Calculated properties

NaSrAs [P-62m]
functional: r2SCAN meta-GGA
V/N: 27.1 Å³/atom
experiment: volume = 27.04 Å³/atom (diffraction)

Rb31SrLaTi7O32 [P1]
functional: r²SCANh
theoretical band gap: 2.92 eV

ordered TaGe1.5Si0.5 [P3_112], (11-22) slab
functional: r2SCAN meta-GGA
surface energy σ: 1.58 J/m^2

Sn4B2O11 [P2]
functional: r2SCAN meta-GGA
shear modulus μ: 73 GPa
tensile modulus: 193 GPa

NiHf11O24 [P-1]
functional: r²SCAN+U
theoretical band gap: 1.21 eV

tetragonal Mg2TiO4
functional: HSE06 hybrid DFT
theoretical band gap: 5.23 eV

AgZnTe2 [I-42d], (001) slab
functional: r2SCAN meta-GGA
surface energy σ: 0.22 J/m^2

RuIr [P4/nmm]
functional: r2SCAN meta-GGA
V/N: 13.9 Å³/atom

Na2PtCuSn2 [Cccm]
functional: r2SCAN meta-GGA
bulk modulus: 55 GPa

Ga4Se3S [P63mc], (0001) surface
functional: r²SCAN+rVV10
surface energy σ: 0.13 J/m^2

Ho2Pt [I4/mcm], (101) slab
functional: r2SCAN meta-GGA
vacuum work function: 3.19 eV

RhGe2 [Cmce]
functional: r2SCAN meta-GGA
density: 8.44 g/cm³
energy relative to competing phases: 64 meV atom⁻¹
cohesion energy: 4.70 eV per atom
D(E_F): 0.37 per eV per atom

ZrTaC2 [R-3m]
functional: r2SCAN meta-GGA
shear modulus μ: 209 GPa
tensile modulus: 503 GPa

TlCu6Pd25S14 [Pm]
functional: r2SCAN meta-GGA
V/N: 15.7 Å³/atom

ScGeS3 [R-3]
functional: r2SCAN meta-GGA
net magnetization: 0.00 μB/atom

Y6O6(CN2)2Te [P-3m1]
functional: r2SCAN meta-GGA
net magnetization: 0.00 μB/atom

Cs2Ca2BiSb [P4mm]
functional: HSE06 hybrid DFT
theoretical band gap: 1.98 eV

FeAlN2 [I-42d]
functional: r2SCAN meta-GGA
bulk modulus: 192 GPa

BeAl2SiN4 [I-4], (102) slab
functional: r2SCAN meta-GGA
surface energy σ: 2.59 J/m^2

W3SbSe5 [Cm]
functional: r²SCAN+rVV10
density: 9.40 g/cm³
cohesion energy: 4.99 eV per atom

Ni4GeTe7 [P3m1]
functional: r2SCAN meta-GGA
V/N: 23.3 Å³/atom

AlTaN2 [P63/mmc]
functional: r²SCANh
net magnetization: 0.00 μB/atom

Zn3WO6 [C2/c], (100) surface
functional: r²SCAN+rVV10
remark: about 0.4 eV more on a face of like energy
semilocal electron affinity χ = E_vac − E_C: 3.59 eV
E_vac − E_VBM (semilocal DFT): 6.47 eV

CuMn2GaO6 [C2/c]
functional: r²SCAN+U
net magnetization: 0.00 μB/atom